Calculated properties

Calculations on Ge5Si3 (space group No. 25) with PET-MAD-S 1.6 (machine-learned potential) yield a mean atomic volume of 21.8 Å³ per atom.
Calculations on TiGeSi2N4O2 (space group No. 1) with PET-OMAD-S (machine-learned potential) yield a mean atomic volume of 13.5 Å³ per atom.
Calculations on SrCd2S3 (space group Cmmm) with PET-OMat-S (machine-learned potential) yield a mean atomic volume of 26.8 Å³ per atom.
With PET-OMat-S (machine-learned potential), we obtain for SiGe (space group P3m1) (+3.6% uniaxial strain along [11-20]) a mean atomic volume of 22.4 Å³ per atom.
With DFT-LDA, we obtain for ZrGeO4 (space group R-3m) a mean atomic volume of 25.4 Å³ per atom. In the lab, ZrGeO4 (I41/a) shows a volume of 10.41 Å³/atom (diffraction).
Calculations on beta-AuTi3 (space group No. 223) (biaxial ε∥ = -1%, (001) plane) with r2SCAN meta-GGA yield a mean atomic volume of 16.2 Å³ per atom. Measurements on unstrained AuTi3 (Pm-3n) find a volume of 16.54 Å³/atom (diffraction).
Calculations on WMoO6 (space group P4/nmm) (+1% biaxial strain in the (110) plane) with DFT (PBEsol) yield a mean atomic volume of 14.2 Å³ per atom.
With PET-MAD-S 1.6 (machine-learned potential), we obtain for the hafnium gold copper silicide Hf2AuCuSi4 (space group No. 115) (biaxial ε∥ = +0.8%, (110) plane) a mean atomic volume of 16.1 Å³ per atom.
Calculations on the lithium silver sulfide LiAgS2 (space group No. 58) with DFT (PBEsol) yield a mean atomic volume of 18.0 Å³ per atom.
Calculations on the Mn-Fe-Pt-Cu compound Mn2FePtCu4 (space group No. 25) with DFT (PBEsol) yield a mean atomic volume of 12.4 Å³ per atom.
Calculations on delta-WN (space group P-6m2) with SevenNet-0 (machine-learned potential) yield a mean atomic volume of 10.4 Å³ per atom. Experiment gives it a volume of 10.23 Å³/atom (diffraction).
With DFT (PBE), we obtain for ZrTiGe2 (space group Pmma) a mean atomic volume of 17.8 Å³ per atom.
With PET-MAD-S 1.6 (machine-learned potential), we obtain for LaIn3 (space group Pm-3m) a mean atomic volume of 26.6 Å³ per atom.
With DFT (PBE), we obtain for NaCl-type lanthanum arsenide (3 GPa) a mean atomic volume of 28.5 Å³ per atom. Measurements on LaAs (Fm-3m) at ambient pressure find a volume of 28.72 Å³/atom (diffraction).
Calculations on Sn3GeO8 (space group No. 25) with DFT (PBE) yield a mean atomic volume of 11.9 Å³ per atom.
With MACE-MPA-0 (machine-learned potential), we obtain for PtNiAsI (space group No. 156) (2 GPa) a mean atomic volume of 19.4 Å³ per atom.